Simulation summary

compound	space group	case	theory	remark	result	observed
In5P2As2Sb (010) surface	Cm	6.5 Å thick	HSE06	-	electron affinity (EA) 4.31 eV	-
scandium vanadate (ScVO4)	P2/c	-	HSE06	-	E_f -2.94 eV atom⁻¹	-
bcc iron	Im-3m	-	r2SCAN	-	DOS within ~0.2 eV of EF 0.739 states/eV per atom; average electron speed at the Fermi level 4.529 10⁵ m/s; spin polarization ratio near the Fermi energy -66.03 %; largest atomic spin magnetic moment 2.806 μB; μ_orb of the most magnetic element 0.037 μB	ordered moment 2.2 μB (for Fe, polarized neutron diffraction)
Sr3Al2Si2	Immm	-	r2SCAN	-	lattice parameter along the a axis 4.205 angstrom; lattice constant b 4.855 angstrom; c lattice constant 19.18 angstrom; ρ 3.164 g cm⁻³; mean NN distance 2.880 angstrom; minimum atomic pair distance r_min 2.517 angstrom	a = 4.07, b = 4.825, c = 18.991 Å (diffraction, on the paper's own axes)
Nb3Co	Pm-3n	neutral Co-on-Nb antisite defect (Co(Nb)), supercell of 32 atoms, under niobium-rich conditions	PET-MAD-S 1.6 (machine-learned potential)	-	defect formation energy 0.63 eV	-
LaGa4Al	Cmcm	(110) surface, 12.9 Å film	r2SCAN	doubtful	DOS within ~0.2 eV of EF 0.338 states/eV per atom	-
Ti5Se4 (101) surface	I4/m	6.5 Å thick	LDA	doubtful: it includes the strain energy of another functional's geometry	surface energy γ 1.65 J/m^2	-
thallium bromide (TlBr)	Cmcm	-	r2SCAN+rVV10	-	V/N 32.9 Å3/atom	TlBr (Pm-3m): volume 31.52 Å³/atom (diffraction)
ZrFe4Si2 (001) surface	P42/mnm	5.5 Å thick	HSE06	-	DOS within ~0.2 eV of EF 0.337 states/eV per atom; spin polarization ratio near the Fermi energy -10.69 %; largest atomic spin magnetic moment 3.096 μB	-
BaAgSi	P63/mmc	(11-20) surface, 4.4 Å film	PBEsol	-	DOS within ~0.2 eV of EF 1.186 states/eV per atom	-
Ti3MoRh2 (10-10) surface	P-3m1	3.8 Å thick	GAM	-	workfunction 3.76 eV	-
Sr3Cd2P4	C2/m	-	r2SCAN+D3(BJ)-ATM	-	E_f -0.98 eV atom⁻¹	-
MoAlN2	P3m1	-	OFR2	-	DOS within ~0.2 eV of EF 0.750 states/eV per atom; average electron speed at the Fermi level 2.304 10⁵ m/s	-
RbLiCdS2 (010) surface	C2/m	4.2 Å thick	HSE06	-	computed direct gap Eg,dir 3.352 eV	-
Fr2ZnTe2	C2/c	neutral Te-site vacancy (V(Te)), 30-site supercell, all Δμ = 0 relative to the elemental phases	HSE06	-	defect formation energy 3.21 eV	-
Ti5Ga3	C2/c	neutral Ga-site vacancy (V(Ga)) (next to 2 Ga and 8 Ti), supercell of 32 atoms, under gallium-rich conditions	MACE-MPA-0 (machine-learned potential)	-	defect formation energy 2.42 eV	-